DFT results

At the SevenNet-l3i5 (machine-learned potential) level, tetragonal YBiAl2O6 (I-42m, No. 121) shows a mean atomic volume of 10.7 A^3/atom.
At the PBEsol level, orthorhombic TiVSi2 (Pmm2, No. 25) (+2.4% biaxial strain in the (010) plane, other dimensions held) shows a DOS near EF (about ±0.4 eV) of 0.738 states/eV per atom.
At the PBE level, orthorhombic Al2B3N4P (Imm2, No. 44) (+3.38% shear strain between [001] and [100]) (remark: doubtful) shows a static dielectric constant ε0 of 10.9.
When unstrained MoP (P-6m2) is measured, the highest zone-centre phonon is 409 cm⁻¹ (single crystal, Raman at room temperature). At the PBE level, WC-type MoP (-1.5% biaxial strain in the (0001) plane) (remark: without LO-TO splitting) shows a top zone-centre optical mode of 408 cm^-1.